Computed values

compound, symmetry, theory, result, measured
KIO3, R3c, DFT-HSE06, computed least direct gap 4.34 eV; density 3.85 g/cm³, "KIO3 (P1): optical gap = 4.02 eV (single crystal, 298 K, optical absorption edge); KIO3 (triclinic, P1): density = 3.89 g/cm³"
Mg4TiSiO8, P21/m, r2SCANh, computed least direct gap 6.09 eV; density 3.34 g/cm³; energy above competing phases 50 meV/atom, -
ThOTe, P4/nmm, r2SCANh, computed least direct gap 1.59 eV; density 8.54 g/cm³; energy above competing phases -94 meV/atom, "optical gap = 1.45 eV (at an unstated temperature, by optical absorption, on a single crystal), density = 9.72 g/cm³ (PbFCl type, X-ray density, X-ray diffraction)"
RbTlBr3, P2_1/m, DFT-HSE06, computed least direct gap 2.90 eV, -